Simulation summary

Formula, Space group, System, Theory, Remark, Result, expt.
Ti2RuAl3, #119, biaxially strained by +2.4% in the (001) plane, PBE, -, mean atomic volume 16.2 Å^3/atom, -
NaInSTe, #25, -, PBE, -, ΔHf -0.52 eV per atom, -
orthorhombic MgSiN2, Pna21, -, SevenNet-l3i5 (machine-learned potential), -, mean atomic volume 10.9 Å^3/atom, -
orthorhombic OsB2, #59, under 12 GPa pressure, LDA, -, calculated energy band gap 0.00 eV, "OsB2 (Pmmn) at ambient pressure: band gap 0 eV (a metal, no gap)"
SnSSe, #156, "ordering with P3m1 symmetry, 20% of pairs unlike", PBEsol+D3(BJ), doubtful: it includes the strain energy of another functional's geometry, ΔHf -0.46 eV per atom, -
FeO2, #227, -, PBE, -, calculated density 4.541 g/cm^3; mean nearest-neighbor separation 1.903 Å; unit-cell parameter a 8.010 Å; average Fe-site bond length (6 nearest neighbors) 1.903 Å, -
alpha-PtO2, #164, -, GW (G₀W₀@PBE), -, calculated energy band gap 2.51 eV, "PtO2 (P-3m1): band gap 1.8 eV (nanostructure, quoted from Jin et al.)"
cubic Mo4GaSe8, -, biaxially strained by +2.4% in the (110) plane, MACE-MPA-0 (machine-learned potential), -, E_strain 9.677 meV/atom; average in-plane stress (tensile positive) 2.993 GPa, -
ordered CsTa0.5Nb0.5O3, #123, -, MACE-MPA-0 (machine-learned potential), -, Hill-averaged shear modulus GH 106.1 GPa; isotropic Young's modulus in the Voigt–Reuss–Hill (VRH) scheme 262.5 GPa; elastic stiffness c11 309.4 GPa; elastic stiffness c12 94.59 GPa; elastic stiffness c13 94.60 GPa; elastic stiffness c33 309.9 GPa, -
quartz (SiO2), #154, uniaxially strained by +2% along [1-100], PBE, -, mean atomic volume 13.6 Å^3/atom, "unstrained SiO2 (P3221): volume 12.58 Å³/atom (298 K, diffraction)"
AgSn, #194, -, r2SCAN, -, mean atomic volume 23.2 Å^3/atom, -
ordered CdS0.5Se0.5, #115, biaxially strained by +3% in the (110) plane, Stillinger-Weber (force field), -, mean atomic volume 27.2 Å^3/atom, -